ordered Sn0.25Si0.25Ge0.5 (P3m1) | GGA-PBEsol | electronic density of states near the Fermi level (within about 0.4 eV): 0.195 states/eV per atom
Y8Si3Te4Se (R-3m) | r²SCAN+SOC | electronic density of states near the Fermi level (within about 0.4 eV): 0.275 states/eV per atom
ScCoGa3 (Pm-3m), neutral Ga vacancy defect (v_Ga) (14-fold site), calculated in a cell of 30 atoms | GGA-PBEsol | electronic density of states near the Fermi level (within about 0.4 eV): 0.519 states/eV per atom
ZnSnBi2 (I-42d), Sc-for-Sn substitution (Sc_Sn), 1-in-8 replacement | GGA-PBEsol | electronic density of states near the Fermi level (within about 0.4 eV): 0.230 states/eV per atom
ZrSiP2 (Pm) | HSE | electronic density of states near the Fermi level (within about 0.4 eV): 0.049 states/eV per atom | G_Hill: 93.67 GPa | Young's modulus (Voigt–Reuss–Hill average): 225.3 GPa | ν_VRH: 0.203
NbPt7 (C2/m), neutral antisite Nb on the Pt sublattice (Nb_Pt) (next to 2 Nb and 10 Pt), calculated in a cell of 32 atoms | HSE | electronic density of states near the Fermi level (within about 0.4 eV): 0.526 states/eV per atom
NbW2MoTe8 (P3m1), Sc-for-W substitution (Sc_W) (site 1 of 2), 1-in-6 replacement | TM | electronic density of states near the Fermi level (within about 0.4 eV): 0.460 states/eV per atom
CaCrO3 (Pnma) | GGA-PBEsol (remark: not the ground state) | electronic density of states near the Fermi level (within about 0.4 eV): 0.526 states/eV per atom | spin polarisation near the Fermi level: 92.37 % | highest spin moment of any atom: 1.678 μB [expt.: ordered moment = 1.2 μB (perovskite, for Cr, quoted experimental value)]